Calculations on orthorhombic Zn2BaAs2 with HSE06 yield a ΔHf of -0.81 eV/atom.
Calculations on Bi2Mg2Ca in P-3m1, trigonal with r2SCAN-L yield a ΔHf of -0.62 eV/atom.
With MS2, we obtain for Heusler MnRh2Ge in Fm-3m, cubic a ΔHf of -0.56 eV/atom.
With r2SCAN, we obtain for Cs2ZnGe3Se8 in P212121 a ΔHf of -0.77 eV/atom.
With optB88-vdW, we obtain for ScAu2 in I4/mmm a ΔHf of -0.88 eV/atom. Experimentally, ScAu2 (I4/mmm) has a formation enthalpy of -250.2 kJ/mol (high-temperature direct synthesis calorimetry).
Calculations on B2 RuAl in Pm-3m with BEEF-vdW yield a ΔHf of -0.67 eV/atom. Experimentally, RuAl (Pm-3m) has a formation enthalpy of -120 kJ/mol.
Calculations on In4Te3 in Pnnm, orthorhombic with rVV10 yield a ΔHf of -0.28 eV/atom. When it is measured, the formation enthalpy is -235.5 kJ/mol (powder, 298.15 K, bomb calorimetry of the reaction with Te to InTe).
With r2SCAN, we obtain for filled skutterudite Os4EuSb12 a ΔHf of -0.21 eV/atom.
Calculations on Al2Mo3O12 in P21/c with revPBE+D3 (remark: D3 may have made this false) yield a ΔHf of -2.17 eV/atom.
With BLYP, we obtain for Ta2Tl4S11 in P-1, triclinic (remark: it relaxed far from the starting structure) a ΔHf of -0.64 eV/atom.
With PBEsol, we obtain for Cu2La in P6/mmm, hexagonal a ΔHf of -0.16 eV/atom.
Calculations on RbYTe2O6 in Pnma, orthorhombic with B3LYP yield a ΔHf of -2.00 eV/atom.